Simulation summary

crystal, space group, system, functional, remark, result, experiment
ZrCoZn, P31m, "ruthenium-for-cobalt substitution (9-fold site), 1/9 substitution", r²SCAN, -, lattice parameter along the a axis 6.879 Å; c-axis lattice parameter 3.371 Å; average distance from the dopant site to its 9 nearest neighbors 2.701 Å; relative variation of the volume per atom 1.204 %, -
K2MgH4(100) surface, I4/mmm, 10.0 Å thick film, r²SCAN+rVV10, doubtful: it includes the strain energy of another functional's geometry, E_surf 0.47 J/m2, -
SmNi2Si2, I4/mmm, -, r²SCAN+SOC, -, DOS near EF (about ±0.2 eV) 0.974 states/eV per atom; largest atomic spin magnetic moment 5.158 μ_B; maximum on-site orbital magnetic moment (absolute value) 0.668 μ_B, -
HfPd3Te7Se, P3m1, -, SOGGA, -, DOS near EF (about ±0.4 eV) 0.451 states/eV per atom, -
IrIn5(100) surface, I4/mcm, 10.6 Å thick film, PET-OMat-S (machine-learned potential), -, E_surf 0.49 J/m2, -
Sr3GeO5, I4/mcm, "tin-for-germanium substitution, 1/4 substitution", BLYP, doubtful: it includes the strain energy of another functional's geometry, substitution energy E_sub 1.88 eV, -
MoSi2-type Zr2Cu, -, -, PET-MAD-S 1.6 (machine-learned potential), -, E_f -0.13 eV/atom, formation enthalpy -33 kJ/mol (by calorimetry)
BaYAg2(110) surface, P4/mmm, 10.6 Å thick film, LDA, doubtful: it includes the strain energy of another functional's geometry, E_surf 0.95 J/m2, -
NbFeNi2, I4/mmm, "vanadium-for-niobium substitution, 1/9 substitution", r²SCAN+rVV10, doubtful, DOS near EF (about ±0.4 eV) 0.647 states/eV per atom; near-EF spin polarization -42.63 %; net magnetic moment of the simulation cell (spin only) 19.58 μ_B; largest atomic spin magnetic moment 2.634 μ_B, -
ZrRhAl2, P4/mmm, "Sn substituting for Al, 1 in 16", HSE06, -, DOS near EF (about ±0.4 eV) 0.432 states/eV per atom, -
CsPdCl3, Ibam, -, r²SCAN, -, mean atomic volume 31.8 A^3/atom, -
ErAg2In(110) surface, Fm-3m, 9.7 Å thick film, PBEsol, -, DOS near EF (about ±0.2 eV) 2.346 states/eV per atom; near-EF spin polarization -77.29 %; largest atomic spin magnetic moment 2.497 μ_B, -
Na5InS4(001) surface, P21/m, 15.6 Å thick film, HISS, -, electron affinity 1.52 eV, -
Y2Sc2GeBiTe2, P2/m, -, PET-MAD-S 1.6 (machine-learned potential), -, GH 37.77 GPa; polycrystalline Young's modulus (Hill) 92.96 GPa; highest Gamma-point phonon wavenumber of the calculated cell 214.8 1/cm; mixing enthalpy with respect to P2/m Sc4GeBiTe2 and P2/m Y4GeBiTe2 39.86 meV/atom; νH 0.231; polycrystalline P-wave velocity 4.202 km s⁻¹, -
Ga5NPAs3, Imm2, -, r²SCAN, -, CBM effective mass 0.07 mₑ, -
Na2BiInSe4, P2/m, "neutral antisite sodium on the indium sublattice, 32-atom simulation cell", PBEsol, -, computed maximum gap around the Fermi energy 1.090 eV; computed HOMO-LUMO gap 0.000 eV, -